Ag1 In1 Sn2 [P4/mmm]
functional: HSE06
lowest zone-center optical phonon frequency (negative if imaginary): 32.12 cm-1

rock salt InN [Fm$\bar{3}$m]
functional: r2SCAN
highest Γ-point phonon frequency of the simulation cell: 500.3 cm-1

Mg4 S4 Se1 Te1 Zn2 [Cm]
functional: HSE06
theoretical smallest direct gap: 3.528 eV

B-Nb$_2$O$_5$
functional: r2SCAN
average volume per atom: 12.1 Å^3/atom
observed: volume = 11.91 Å³/atom (diffraction)

La1 Mg3 [Pm$\bar{3}$m]
functional: LDA
electronic density of states near the Fermi level (within about 0.2 eV): 1.220 states/eV per atom
average band velocity magnitude at E$_F$: 3.021 10⁵ m/s

Mo1 Ta2 W4 [R$\bar{3}$m]
functional: PBEsol+DMFT
largest paramagnetic-state d-shell local moment at long times: 0.056 Bohr magnetons
largest instantaneous d-electron local moment: 1.705 Bohr magnetons
quasiparticle mass renormalization: 1.011

WMo2O8 [P-3m1], +3% biaxial strain in the (0001) plane, other dimensions held
functional: r2SCAN
electronic density of states near the Fermi level (within about 0.4 eV): 0.299 states/eV per atom

ordered NbW$_{0.5}$Mo$_{0.5}$ [Pmmm]
functional: vdW-DF2
lowest zone-center optical phonon frequency (negative if imaginary): 143.0 cm-1